{"formula": "P2Te3O11", "sg": "P21/c", "xc": "r2SCANh", "static k value": 15}
{"formula": "cubic perovskite strontium cobaltate", "sg": "Pm3̄m", "xc": "r²SCAN", "max. atomic moment [μB]": 2.28, "magnetisation μ0M [T]": 0.64, "magnitude of the spin polarization at the Fermi level [%]": 62, "energy of the lowest non-ferromagnetic order relative to the ferromagnetic state [meV per magnetic atom]": 35, "experiment": "ordered moment 2.1 μB (cubic perovskite, polycrystal, for Co, electrochemical synthesis), saturation moment per atom 0.5 μB (cubic perovskite)"}
{"formula": "SbTe2Se6", "sg": "P-31m", "xc": "r2SCAN+rVV10", "bulk modulus B0 [GPa]": 31}
{"formula": "NaCd2", "sg": "P6/mmm", "xc": "r2SCAN+rVV10", "magnetic moment [μB per atom]": 0.0}
{"formula": "YMgCd", "sg": "P6̄2m", "xc": "r²SCAN", "300 K resistivity of 8-nm-wide square nanowires from r2SCAN, corrected for spin-orbit interaction where applicable [μΩ-cm]": 39.0, "electron Drude lifetime τD at room temperature from r2SCAN, with spin–orbit correction if any [fs]": 10.6, "r2SCAN Ziman electron-phonon resistivity at 77 K, SOC-corrected where applicable [μΩ-cm]": 8.60, "Drude plasma frequency from r2SCAN, SOC-corrected where applicable [eV]": 3.18, "temperature coefficient of the phonon-limited resistivity at room temperature (r2SCAN, with any spin-orbit correction) [% per K]": 0.351, "maximum-to-minimum directional resistivity ratio from r2SCAN with any spin-orbit coupling correction": 1.92}
{"formula": "MgVO₃", "sg": "P1̄", "xc": "r2SCAN+U", "remark": "without LO-TO splitting", "top zone-centre optical mode [cm-1]": 730}
{"formula": "wurtzite indium(III) antimonide", "xc": "r2SCAN+rVV10", "magnetic moment [μB per atom]": 0.0}
{"formula": "ordered Ge₀.₅Si₀.₅O₂", "sg": "I4̄", "xc": "HSE", "calculated direct band gap [eV]": 6.83}